GW (G0W0 from LDA) predicts that Cu4OS (space group P-43m, No. 215) (uniaxial ε_[111] = +2%, ε_⊥ = 0) has a theoretical E_g (direct) of 1.824 eV.
MACE-MPA-0 (machine-learned potential) gives In2Te5 (space group I4/m) (remark: without LO-TO splitting) a highest Γ-point phonon frequency of 174 cm^-1.
HSE06@PBE gives Si2GeO6 (space group C222, No. 21) (+2.4% (100) biaxial strain, out-of-plane dimension fixed) a theoretical E_g (direct) of 6.028 eV.
DFT-PBE gives rutile GeO2 (space group P42/mnm, No. 136) (biaxially strained by +2.25% in the (001) plane) an energy relative to the unstrained structure of 8.032 meV atom⁻¹ and a mean in-plane stress σ_∥ (positive = tensile) of 5.926 GPa.
DFT-PBE gives Sn4GeSTe4 (space group R3m, No. 160) (biaxially strained by +1% in the (11-20) plane) a volume of 31.0 Å^3/atom.
PET-OMat-S (machine-learned potential) gives Cd (space group Fm-3m) a C11 of 57.75 GPa, a C12 of 29.08 GPa and a C44 of -3.50 GPa.
DFT-PBEsol predicts that a sheet of PbTe has a VBM depth below vacuum of 4.46 eV.
In the lab, LaTaO4 (P21/c) shows a volume of 13.63 Å³/atom (diffraction). PET-OMat-S (machine-learned potential) gives monoclinic LaTaO4 (space group P21/c) a volume of 13.9 Å^3/atom.